Simulation summary

formula; space group; system; functional; remark; result; experiment
tetragonal FrKAu4P2 (francium potassium gold phosphide); I-4m2; copper-for-gold substitution (Cu_Au), 1 in 16; GGA-PBEsol; -; ΔE_sub 0.33 eV; -
WC-type molybdenum monocarbide; -; -; AM05; -; DOS within ~0.4 eV of E_F 0.236 states/eV per atom; -
scheelite lutetium orthophosphate; -; -; GGA-PBEsol; -; theoretical band gap 5.84 eV; LuPO4 (I41/amd): optical gap 8.6 eV (host exciton creation energy)
Y2TaNb3Ge4; C222; -; GGA-PBEsol; doubtful: it relaxed to a cell whose proportions differ from the given one's by over 8%; ΔE_f -0.64 eV per atom; -
LiCdBO3; P-1; -; r²SCAN; -; volume per atom 11.0 Å³/atom; volume 10.99 Å³/atom (diffraction)
tetragonal intermetallic Ta3W2Ru; P4/mmm; (110) facet, 9.0 Å film; vdW-DF2; -; electron work function 4.94 eV; -
tetragonal Ti4N3 (titanium nitride); I4/mmm; carbon-for-nitrogen substitution (C_N) (site 2 of 2), 6.67% C; r²SCAN; -; "unit cell dimension a 4.214 Å; unit-cell parameter c 8.517 Å; average of the 6 shortest interatomic distances from the doping site 2.115 Å; volumetric strain based on volume per atom 0.485 %"; -
Ni5SnAs2; -; (001) film, about 11 Å thick (on the ordered crystal's own axes), with Sb for the outermost As; MS1; -; electron work function 4.69 eV; -
zinc metagermanate ilmenite; -; -; r²SCAN; -; volume per atom 9.9 Å³/atom; -
orthorhombic intermetallic Fe2Ir; Cmcm; (001) facet, 6.0 Å film; r²SCAN; not the ground state; "DOS within ~0.2 eV of E_F 0.883 states/eV per atom; spin polarization P close to the Fermi level -13.11 %; largest local spin magnetic moment μ_spin 3.035 μB"; -
Al2BiSbO8; Cmmm; -; DFT-LDA; doubtful: it includes the strain energy of another functional's geometry; ΔE_f -2.20 eV per atom; -
monoclinic Ba2RuO2Se2; C2/m; -; SevenNet-0 (machine-learned potential); -; volume per atom 23.1 Å³/atom; -